DFT results

Calculations on zinc-blende CuCl (F-43m) (+2% uniaxial strain along [001], other dimensions held) with GFN1-xTB (tight binding) (remark: without LO-TO splitting) yield a highest phonon wavenumber at q = 0 (without LO–TO splitting) of 215 cm^-1. Experimentally, unstrained CuCl (F-43m) has a highest zone-centre phonon of 173 cm⁻¹ (single crystal, 80 K, Raman).

With PBE, we obtain for Ca3PSb (Pmm2, #25) (ε_biax = -2.25% in the (010) plane) (remark: without LO-TO splitting) a highest phonon wavenumber at q = 0 (without LO–TO splitting) of 268 cm^-1.

Calculations on MoWO6 (P4/mmm, #123) (ε_biax = +1.5% in the (001) plane) with PET-OMat-S (machine-learned potential) (remark: without LO-TO splitting) yield a highest phonon wavenumber at q = 0 (without LO–TO splitting) of 841 cm^-1.

Calculations on FeB2 (Pnma, #62) with r2SCAN (remark: without LO-TO splitting) yield a highest phonon wavenumber at q = 0 (without LO–TO splitting) of 951 cm^-1.

Calculations on BaCaO2 (P4/mmm, #123) with rigid-ion Morse (force field) (remark: without LO-TO splitting) yield a highest phonon wavenumber at q = 0 (without LO–TO splitting) of 489 cm^-1.

Calculations on WC-type MoN (P-6m2, #187) with PBEsol (remark: without LO-TO splitting) yield a highest phonon wavenumber at q = 0 (without LO–TO splitting) of 514 cm^-1.

Calculations on Ag2MgHfSe4 (P-3m1, #164) with PET-OMat-S (machine-learned potential) (remark: without LO-TO splitting) yield a highest phonon wavenumber at q = 0 (without LO–TO splitting) of 252 cm^-1.

Calculations on Pd2Pt3 (R-3m, #166) with EAM (force field) (remark: without LO-TO splitting) yield a highest phonon wavenumber at q = 0 (without LO–TO splitting) of 188 cm^-1.